DFT results

1. rock-salt BaSe (Fm-3m): r²SCAN+rVV10 mean atomic volume 36 Å³ per atom [experiment: volume = 35.94 Å³/atom (diffraction)]
2. LaLuF6 (P-6): r²SCAN mean atomic volume 15 Å³ per atom
3. La3Sc (Pm-3m): r²SCAN mean atomic volume 34 Å³ per atom
4. orthorhombic InS: rev-vdW-DF2 mean atomic volume 24 Å³ per atom [experiment: volume = 23.29 Å³/atom (diffraction)]